DFT results

In experiments on TiCu (P4/nmm), the volume is 14.22 Å³/atom (diffraction). Within PET-OMAD-S (machine-learned potential), B11 TiCu is found to have a volume of 14 Å3/atom.
ZnCdBi4O12 (Pm) ((100)-plane biaxial strain: -0.8%) was studied in PET-OMat-S+D3(BJ) (machine-learned potential), where its volume equals 14 Å3/atom.
TaNbCN (P6_3mc) ((0001)-plane biaxial strain: -1.6%) was studied in PET-OMat-S (machine-learned potential), where its volume equals 11 Å3/atom.
When LaSn3 (Pm-3m) is measured, the volume is 27.17 Å³/atom (diffraction). AuCu3-type LaSn3 was studied in DFT-LDA, where its volume equals 26 Å3/atom.
InGaPAs (P3m1) (ε_[0001] = +2.25%, uniaxial) was studied in PET-OMAD-S (machine-learned potential), where its volume equals 24 Å3/atom.
CsK3Hg4Sb4 (P2/m) was studied in PET-OMat-S (machine-learned potential), where its volume equals 38 Å3/atom.
Fe5Co3Pt2 (P4/mmm) ((001)-plane biaxial strain: -1%) was studied in MACE-MPA-0 (machine-learned potential), where its volume equals 13 Å3/atom.
As measured, LiNbO3 (R3c) has a volume of 10.63 Å³/atom (293 K, diffraction). Within SevenNet-l3i5 (machine-learned potential), ferroelectric LiNbO3 (R3c) is found to have a volume of 11 Å3/atom.
Within PET-OMat-S (machine-learned potential), CSi5N8 (I-4) is found to have a volume of 9 Å3/atom.
SnSiO4 (C2) ((010)-plane biaxial strain: +1%) was studied in MACE-MPA-0 (machine-learned potential), where its volume equals 19 Å3/atom.
Within DFT-LDA, NbMnCoAl (F-43m) ((001)-plane biaxial strain: -0.5%) is found to have a volume of 12 Å3/atom.
Within r2SCAN meta-GGA, CuAl3 (C2/m) is found to have a volume of 15 Å3/atom.
Within MEAM (force field), Fe2CoNi (P4/mmm) (ε_[100] = -2.25%, uniaxial) is found to have a volume of 11 Å3/atom.
In2GaAl3N6 (Cm) (-3.6% biaxial strain in the (001) plane) was studied in GGA-PBE, where its volume equals 12 Å3/atom.
Sc2InGaO6 (R3) ((0001)-plane biaxial strain: -1.5%) was studied in GGA-PBEsol, where its volume equals 11 Å3/atom.
Within MACE-MPA-0 (machine-learned potential), LaCeBr6 (P-6) is found to have a volume of 32 Å3/atom.
Pd12Sn3Sb (Pmm2) was studied in r2SCAN meta-GGA, where its volume equals 16 Å3/atom.
B4N3As (Pmm2) was studied in SCAN, where its volume equals 8 Å3/atom.
Nb3MoCN3 (Pmm2) was studied in PET-OMat-S (machine-learned potential), where its volume equals 11 Å3/atom.
Within MACE-MPA-0 (machine-learned potential), Zr3Ti2O10 (I4/mmm) is found to have a volume of 11 Å3/atom.
Measurements on PtS2 (P-3m1) find a volume of 18.26 Å³/atom (diffraction). Within PBE+D3(BJ), PtS2 (P-3m1) is found to have a volume of 17 Å3/atom.
Within PET-OMAD-S (machine-learned potential), Ga7AlN2As6 (R3) is found to have a volume of 18 Å3/atom.
Within MACE-MPA-0+D3(BJ) (machine-learned potential), Ca5As3H (P63/mcm) (+2% biaxial strain in the (0001) plane) is found to have a volume of 23 Å3/atom.
Within GGA-PBE, Mg2Cd3SeTe4 (Cm) (ε_[010] = +1.5%, uniaxial) is found to have a volume of 34 Å3/atom.